First-principles data

## Cd4Hg2Se4TeS (Cm, #8)
optB88-vdW results
cell volume per atom: 31 Å3/atom

## Cu2ZnSnS4 (I-42m, #121), +0.75% uniaxial strain along [100]
N12 results
cell volume per atom: 20 Å3/atom
experimental value: unstrained Cu2ZnSnS4 (I-4): volume = 20.02 Å³/atom (293 K, diffraction)

## ScZr4Sn (Cmmm, #65)
PBEsol results
cell volume per atom: 22 Å3/atom

## B2PAs (P-4m2, #115), +0.75% biaxial strain in the (100) plane
r2SCAN results
cell volume per atom: 13 Å3/atom

## Cu2CdSiSeTe3 (Cm, #8), -1% uniaxial strain along [100]
HISS results
cell volume per atom: 26 Å3/atom

## Pb4S3SeTe4 (P3m1)
r2SCAN+rVV10 results
cell volume per atom: 30 Å3/atom

## Nb3Pd2 (I4/mmm)
r2SCAN results
cell volume per atom: 17 Å3/atom

## RuOI2 (Immm, #71)
rVV10 results
cell volume per atom: 25 Å3/atom

## InGa3As4 (Pmm2)
r2SCAN results
cell volume per atom: 24 Å3/atom

## LaN2 (C2/c)
r2SCAN+SOC results
cell volume per atom: 15 Å3/atom

## RbAu3Si (R3m, #160)
SG4 results
cell volume per atom: 23 Å3/atom

## CrAuSe4 (P2/m, #10)
SevenNet-0 (machine-learned potential) results
cell volume per atom: 24 Å3/atom

## Pb2MgSSe2 (Imm2), +0.75% uniaxial strain along [100]
LDA results
cell volume per atom: 24 Å3/atom

## Al4PAsSb2 (R3m)
PBEsol results
cell volume per atom: 25 Å3/atom

## Ag2HgGeTe4 (I-42m, #121), +1% biaxial strain in the (100) plane
optPBE-vdW results
cell volume per atom: 34 Å3/atom

## Ba2O5I (C2)
HSE06 results
cell volume per atom: 21 Å3/atom

## half-Heusler NaCdAs
LDA results
cell volume per atom: 22 Å3/atom
experimental value: NaCdAs (Pnma): volume = 22.71 Å³/atom (diffraction)

## La6AsP3 (Cm, #8)
MACE-MPA-0 (machine-learned potential) results
cell volume per atom: 33 Å3/atom

## Cs2SeF2BrCl3 (Fmm2, #42)
rMS-RPBEl results
cell volume per atom: 37 Å3/atom

## InGa3AlN5 (R3m, #160), +0.8% biaxial strain in the (0001) plane
r2SCAN results
cell volume per atom: 12 Å3/atom

## Sr2TiPtO6 (I4/m)
SCAN+rVV10 results
cell volume per atom: 12 Å3/atom

## InGaAl2O6 (R-3)
r2SCAN+D3(BJ) results
cell volume per atom: 10 Å3/atom

## Te (Fmmm, #69)
vdW-DF-cx results
cell volume per atom: 30 Å3/atom
experimental value: Te (P3221): volume = 33.77 Å³/atom (diffraction)

## Ga3AlNAs3 (Pmm2, #25)
rev-vdW-DF2 results
cell volume per atom: 20 Å3/atom

## Pt3Al (I4/mcm, #140)
EAM (force field) results
remark: doubtful
cell volume per atom: 15 Å3/atom

## TaNb2Si2 (P4/mbm, #127)
MS2 results
cell volume per atom: 16 Å3/atom

## Zr3Ga (P63/mmc, #194)
r2SCAN results
cell volume per atom: 21 Å3/atom

## ScCd3AlO6 (R3m, #160), at 8 GPa
MACE-MPA-0 (machine-learned potential) results
cell volume per atom: 13 Å3/atom

## HfZrTi2Ta4Ge4 (Amm2, #38), at 16 GPa
HSE06 results
cell volume per atom: 16 Å3/atom

## Mn2C (Pnnm, #58)
PBEsol results
cell volume per atom: 9 Å3/atom

## LiRbK2OI2 (I4mm, #107)
SCAN+rVV10 results
cell volume per atom: 33 Å3/atom

## InAl2P2As (I-4m2)
PET-OMat-S (machine-learned potential) results
cell volume per atom: 23 Å3/atom